First-principles data

Calculations on Ge5Si (Cm) with HSE06 yield a theoretical max. energy gap near EF of 0.834 eV and a theoretical E_LUMO − E_HOMO of 0.834 eV.

With PBEsol, we obtain for ordered Mg0.5Zn0.5O (#156) a theoretical max. energy gap near EF of 1.692 eV and a theoretical E_LUMO − E_HOMO of 1.692 eV. Experimentally, Mg0.5Zn0.5O (alloy, P63mc) has a band gap of 4.5 eV (film).

Calculations on the neutral Mg(i) defect in MgZnSSe (#156) (36-atom simulation cell) with HSE06 yield a theoretical max. energy gap near EF of 1.523 eV and a theoretical E_LUMO − E_HOMO of 0.724 eV.

Calculations on the Sn(Al) defect in BaAlSiH (#156) ((0001) biaxial strain ε∥ = +0.5% (ordered-cell indexing), 1 of 9 sublattice sites) with PBE yield a theoretical max. energy gap near EF of 0.574 eV and a theoretical E_LUMO − E_HOMO of 0.000 eV.

Calculations on Cd substituting for Ga in In2GaP3 (I-4m2) (under -1% of biaxial strain in the (001) plane (on the ordered crystal's own axes), 1 in 5) with r2SCAN yield a theoretical max. energy gap near EF of 1.405 eV and a theoretical E_LUMO − E_HOMO of 0.000 eV.

Calculations on a neutral Rb vacancy in RbC2N3 (Pbcm) (24-atom cell) with PBE yield a theoretical max. energy gap near EF of 4.972 eV and a theoretical E_LUMO − E_HOMO of 0.000 eV.

With LDA, we obtain for the neutral In(Ga) defect in InGaO3 (indium gallium oxide) (#161) (40-atom simulation cell) a theoretical max. energy gap near EF of 1.639 eV and a theoretical E_LUMO − E_HOMO of 1.639 eV. Measurements on undoped InGaO3 (β-Ga2O3 type, C2/m) find a band gap of 3.3 eV (approximate).

With PBEsol, we obtain for the Ga(Ge) defect (site 2 of 2) in SnGe2SiO8 (#35) (25% Ga doping) a theoretical max. energy gap near EF of 1.982 eV and a theoretical E_LUMO − E_HOMO of 0.000 eV.